Calculated properties

RbNiO2 (Pna21, No. 33) by a study of an altermagnet's splitting in HSE06 (with r2SCAN+U's k-mesh correction) → mean altermagnetic splitting in HSE06 0.015 eV
Li3Mn4AgBi4 (P-4m2) by r2SCAN+rVV10 → theoretical band gap 0.28 eV
BPO4 (Cc, No. 9) by DFT-HSE06 → volume 10.8 Å³/atom; vs experiment: BPO4 (P3121): volume 9.48 Å³/atom (diffraction)
CsAuSe3 (C2/c) by DFT-PBE → density 5.39 g/cm³, energy above competing phases -3 meV/atom, cohesive energy 2.83 eV/atom
Ba2AgReO6 (C2/m, No. 12) by DFT-r2SCAN → density 7.34 g/cm³, cohesive energy 5.36 eV/atom
CsNbSe3 (P63mc, No. 186) by r2SCAN+rVV10 → volume 30.3 Å³/atom
Cd2P2O7 (P-31m) by DFT-r2SCAN → volume 14.2 Å³/atom; vs experiment: Cd2P2O7 (P-1): volume 12.12 Å³/atom (292 K, diffraction)
AlU3O6(OH)6 (R-3) by PBEsol+U (remark: with a line 100% as strong at 511 cm⁻¹) → strongest infrared line 3303 cm⁻¹
Ca3V2O8 (R-3m) by DFT-r2SCAN → volume 13.9 Å³/atom
Co4NiPd (P-6, No. 174) by DFT-r2SCAN → volume 11.4 Å³/atom
FeVO3 (Cmcm, No. 63) by r2SCAN+U → net moment 1.00 μB/atom; vs experiment: FeVO3 (phase not stated): saturation moment per atom 0.03 μB (4.2 K, at 11 kG, weak net moment, vibrating coil magnetometer)
MoReCl7 (Cmc21, No. 36) by r2SCAN+U+rVV10 → net moment 0.00 μB/atom
K2Mn2HF5 (P4/mmm, No. 123) by r2SCAN+U → volume 14.2 Å³/atom
YB3 (P4/mbm, No. 127) by DFT-PBE → density 4.33 g/cm³, energy above competing phases 173 meV/atom, cohesive energy 6.17 eV/atom, states at Fermi level 0.28 per eV per atom
GdIrBi (Pnma, No. 62) by DFT-r2SCAN (remark: the magnetic order is undecided) → largest atomic moment 7.06 μB, magnetisation 0.00 T, size of the spin polarisation at Fermi level 0.0 %, lead of parallel spins over the best other order -2 meV per magnetic atom
C40 TiSi2 (P6222, No. 180) by DFT-r2SCAN → energy of formation -0.50 eV/atom; vs experiment: TiSi2 (Fddd): formation enthalpy -42.9 kcal/mol (298 K)